Task: estimate the DFT-r2SCAN result for Mn2ZnGe (space group P4/mmm).
Answer: E_form -0.13 eV/atom

Q: What does DFT-HSE06 give for Ge2O6Zr (space group C2/m)?
A: The E_form is -2.27 eV/atom.

Q: What does HSE06+D3 give for NaNbSe2 (space group P63/mmc)?
A: The E_form is -1.23 eV/atom.

Q: What does DFT (LDA) give for KBiF6 (space group P-31c)?
A: The E_form is -2.35 eV/atom.

Q: What does r2SCAN+U give for Cr3F7 (space group P-1)?
A: The E_form is -2.78 eV/atom.

Q: What does r2SCAN+U give for F4FeK (space group Cmcm)?
A: The E_form is -2.84 eV/atom.

Task: estimate the DFT-r2SCAN result for Pb2CdF6 (space group P31c).
Answer: E_form -2.51 eV/atom

Q: What does r2SCAN+rVV10 give for CdSnSeCl2 (space group Cmcm)?
A: The E_form is -1.03 eV/atom.

Task: estimate the r2SCAN+rVV10 result for Ca2Rb7Se16Y7 (space group R3m).
Answer: E_form -2.05 eV/atom

Q: What does DFT-r2SCAN give for AuMnPd (space group Cmmm)?
A: The E_form is -0.40 eV/atom.

Q: What does r2SCAN+rVV10 give for Li2CuAlP2 (space group I-42d)?
A: The E_form is -0.64 eV/atom.

Q: What does HSEsol give for NaBaAlP2 (space group Cmme)?
A: The E_form is -0.89 eV/atom.

Task: estimate the DFT-r2SCAN result for YFe2Co2 (space group I4/mmm).
Answer: E_form -0.04 eV/atom

Task: estimate the optB86b-vdW result for AlClO (space group Pmmn).
Answer: E_form -2.57 eV/atom
Measurements on AlClO (Pmmn) find a formation enthalpy of -794.8 kJ/mol, or -2.746 eV/atom (powder, 298 K, solution calorimetry).

Q: What does r2SCAN+rVV10 give for Cl6Na3V (space group P63/mcm)?
A: The E_form is -1.95 eV/atom.

Task: estimate the DFT-r2SCAN result for SbTeO5F (space group Imma).
Answer: E_form -1.28 eV/atom

Q: What does DFT-r2SCAN give for CaMnO4Pb (space group Aea2)?
A: The E_form is -2.14 eV/atom.

Q: What does DFT-r2SCAN give for CsCuSe (space group Cmcm)?
A: The E_form is -0.79 eV/atom.

Q: What does r2SCAN+U give for Rb2CrBr4 (space group I4/mmm)?
A: The E_form is -1.56 eV/atom.

Task: estimate the r2SCAN+rVV10 result for RbAuCl2 (space group I4/mcm).
Answer: E_form -1.32 eV/atom

Task: estimate the r2SCAN+U result for CrF6Sc (space group R32).
Answer: E_form -3.66 eV/atom

Q: What does DFT-r2SCAN give for AlCrO3 (space group R3c)?
A: The E_form is -2.85 eV/atom.

Q: What does r2SCAN+rVV10 give for Cl5CsHg4 (space group Immm)?
A: The E_form is -1.00 eV/atom.

Task: estimate the DFT-HSE06 result for Rb2SrP4O12 (space group I-4).
Answer: E_form -2.50 eV/atom